Formula  Space group  System  Functional  Result  observed
aluminium diboride  P6/mmm  under +1.2% shear between [112̄0] and [11̄00]  r2SCAN  DOS within ~0.2 eV of E_F 0.116 states/eV per atom; elastic strain energy 0.986 meV per atom; σ_shear 3.094 GPa  -
SrNiSn₃  I4mm  -  SCAN+rVV10  calculated energy gap 0.00 eV  band gap 0 eV (a metal, no gap)
Nb₃B₄  Immm  -  r2SCAN  mean atomic volume 10.4 Å³/atom  volume 10.97 Å³/atom (diffraction)
Hf₂Zr₂C₃O  R3̄m  at 5 GPa  HSE06  DOS within ~0.2 eV of E_F 0.231 states/eV per atom  -
FePd₂Ni₅  I4/mmm  at 1.5 GPa  LDA  DOS within ~0.2 eV of E_F 0.923 states/eV per atom; spin polarization near the Fermi level -53.79 %; maximum spin magnetic moment on a single atom 2.717 μ_B  -
SnAt₂  R3̄m  -  TASK  calculated energy gap 2.04 eV  -